RbAu5 (P6/mmm): theory against experiment

Lattice constant a. Calculations give 5.686 Å with DFT (LDA), 5.845 Å with DFT-r2SCAN and 5.77 Å with DFT-PBEsol. Experiment gives 5.762 Å (diffraction) and 5.76 Å (diffraction).

Volume. Calculations give 22.89 Å³/atom with MACE-MPA-0 (machine-learned potential), 21.78 Å³/atom with r2SCAN+SOC, 21.21 Å³/atom with PET-OMAD-S (machine-learned potential), 22.69 Å³/atom with DFT-PBE, 21.58 Å³/atom with r2SCAN+D3(BJ), 21.28 Å³/atom with DFT-PBEsol, 22.27 Å³/atom with PET-MAD-S 1.6 (machine-learned potential), 21.5 Å³/atom with r2SCAN+rVV10, 23.15 Å³/atom with SevenNet-0 (machine-learned potential), 21.97 Å³/atom with DFT-r2SCAN, 22.07 Å³/atom with rev-vdW-DF2, 22.82 Å³/atom with PET-OMat-S (machine-learned potential), 20.57 Å³/atom with DFT (LDA) and 23.75 Å³/atom with BEEF-vdW. Measurements give 21.29 Å³/atom (diffraction) and 21.30 Å³/atom (diffraction).

Lattice constant c. Calculations give 4.461 Å with DFT-r2SCAN and 4.408 Å with DFT (LDA). In the lab it is 4.448 Å (diffraction) and 4.442 Å (diffraction).